DFT results

[DFT (PBEsol)] ScInN2 (P4/mmm): formation energy = -0.9 eV per atom
[LDA (VWN)] Ge2Al2Te5 (P-3m1), at 1 GPa: calculated band gap = 0.0 eV
[GLLB-SC] monoclinic SnSi5Ge6 (Pm, No. 6), uniaxial strain ∥ [100]: +1.6%, transverse dimensions constant: calculated band gap = 0.5 eV
[DFT (PBEsol)] Ga2NP (P3m1), at 5 GPa: lattice constant a = 3.450 Å, lattice constant c = 5.778 Å, density = 5.143 g/cm³, mean distance to the nearest neighbour = 2.040 Å, shortest distance from N to its first shell of neighbours = 1.936 Å, longest distance from N to its first shell of neighbours = 2.060 Å
[r2SCAN meta-GGA] monoclinic CoPt2PdSi4 (Pm, No. 6), +2% (100) biaxial strain: density of states within about 0.2 eV of the Fermi level = 0.301 states/eV per atom
[HSE06@PBE] RbNa5S6 (Amm2): calculated band gap = 1.8 eV
[DFT (PBE)] tetragonal Al2AsSb (P-4m2, No. 115), -1% (001) biaxial strain: volume = 26 Å³ per atom
[PET-OMAD-S+D3(BJ) (machine-learned potential)] rhombohedral KLi6BiO6 (R-3m, No. 166), +1% axial strain in the [1-100] direction: volume = 10 Å³ per atom [experiment: unstrained KLi6BiO6 (R-3m): volume = 10.65 Å³/atom (293 K, diffraction)]
[PBE+D3(BJ)] hexagonal NbPF (P-6m2, No. 187): volume = 15 Å³ per atom
[bond-order (force field)] Cd4SeTe3 (Cm), Cm order with 46% unlike pairs: energy relative to the Cm order with 42% unlike pairs = -2.217 meV/atom
[PBE+D3(BJ)] AlCl3 (C2/m), +2% biaxial strain in the (001) plane: static dielectric constant = 6
[DFT (PBEsol)] hexagonal Fe3TlTe3 (P6_3/m, No. 176), +2% axial strain in the [0001] direction: volume = 22 Å³ per atom [experiment: unstrained Fe3TlTe3 (P63/m): volume = 22.84 Å³/atom (diffraction)]
[DFT (PBEsol)] chalcopyrite MgSnAs2 (I-42d): elastic constant C13 = 42.63 GPa, elastic constant C33 = 68.13 GPa, elastic constant C44 = 30.52 GPa, Poisson's ratio (Hill average) = 0.316, longitudinal speed of sound in a polycrystal = 4.257 km/s, transverse speed of sound in a polycrystal = 2.208 km/s
[optB88-vdW] cubic AgAl5Se8 (F-43m, No. 216) (remark: doubtful: it includes the strain energy of another functional's geometry): formation energy = -0.8 eV per atom
[SevenNet-0 (machine-learned potential)] orthorhombic Ag4CuPdIn2 (Pmm2, No. 25): bulk modulus = 96 GPa
[DFT (PBEsol)] CaZnO2 (P3m1): density = 3.940 g/cm³, mean distance to the nearest neighbour = 2.028 Å, lattice constant a = 3.510 Å, lattice constant c = 5.429 Å, mean distance from the Ca site to its 4 nearest neighbours = 2.181 Å